Simulation summary

When LiFe2ZnAs2 (Pmma) (+2% biaxial strain in the (001) plane) is calculated with PET-OMAD-S (machine-learned potential), the volume per atom is 14.2 Å³/atom.
When Fe3BiLi4O8 (R-3m) is calculated with PBE+U, the volume per atom is 10.5 Å³/atom.
When GeC5Si2 (Cm) (-1% uniaxial strain along [100]) is calculated with GFN1-xTB (tight binding), the volume per atom is 9.8 Å³/atom.
When ZrBaGe2O7 (Imma) is calculated with PBE, the volume per atom is 12.3 Å³/atom.
We ran r²SCAN on Ga4As3Sb (Pmm2) and found that its volume per atom is 24.2 Å³/atom.
When TiTaSi2 (R-3m) is calculated with PBE, the volume per atom is 16.7 Å³/atom.
When Hf2S3Se (P-3m1) is calculated with MACE-MPA-0+D3(BJ) (machine-learned potential), the volume per atom is 22.2 Å³/atom.
When Ge5C7 (P3m1) (-3% isotropic strain within the (0001) plane) is calculated with GFN1-xTB (tight binding), the volume per atom is 11.1 Å³/atom.
We ran GFN1-xTB (tight binding) on GeSi5N8 (R-3m) (at 3 GPa) and found that its volume per atom is 9.1 Å³/atom.
We ran PET-MAD-S 1.6 (machine-learned potential) on 4H-zinc sulphide (initial space group P63mc, form 1) and found that its volume per atom is 19.6 Å³/atom. When ZnS (P63mc) is measured, the volume is 19.81 Å³/atom (4-layer polytype, diffraction).
We ran PBEsol on NaPbI3 (Pm-3m) and found that its volume per atom is 47.7 Å³/atom.
When Li2H6SeSO10 (P1) is calculated with MACE-MPA-0 (machine-learned potential), the volume per atom is 10.8 Å³/atom.
When Ag2ZnSnS4 (I-4) is calculated with PBEsol, the volume per atom is 22.3 Å³/atom.
When ZrNbO4 (Pc) is calculated with MACE-MPA-0 (machine-learned potential), the volume per atom is 11.7 Å³/atom.
We ran revPBE on SnPtInAu (F-43m) and found that its volume per atom is 20.6 Å³/atom.
When AlGaIn2N4 (P3m1) (P3m1 site ordering, fraction of unlike pairs = 20%) is calculated with GFN1-xTB (tight binding), the volume per atom is 15.0 Å³/atom.
We ran PBE on AlIn (Pm-3m) and found that its volume per atom is 22.6 Å³/atom.
When Pd3Hf (R-3m) is calculated with r2SCAN+rVV10, the volume per atom is 15.6 Å³/atom. Experimentally, Pd3Hf (P63/mmc) has a volume of 15.57 Å³/atom (diffraction).
We ran PW91 on Nb2Sc (P63/mmc) and found that its volume per atom is 19.4 Å³/atom.
When rhombohedral potassium niobium oxide (R3m) is calculated with PBEsol, the volume per atom is 12.8 Å³/atom. Experimentally, KNbO3 (P4mm) has a volume of 12.98 Å³/atom (diffraction).
When ReMoP2Cl2 (P-6m2) is calculated with LDA, the volume per atom is 16.1 Å³/atom.
We ran PBE on InGaAlN3 (P3m1) (-0.75% biaxial strain in the (0001) plane) and found that its volume per atom is 12.6 Å³/atom.
We ran SevenNet-l3i5 (machine-learned potential) on Bi2Mg2Eu (P-3m1) and found that its volume per atom is 31.9 Å³/atom. As measured, it has a volume of 30.90 Å³/atom (173 K, diffraction).
When Nb2Ta2HfSi5 (R3m) is calculated with r²SCAN, the volume per atom is 17.3 Å³/atom.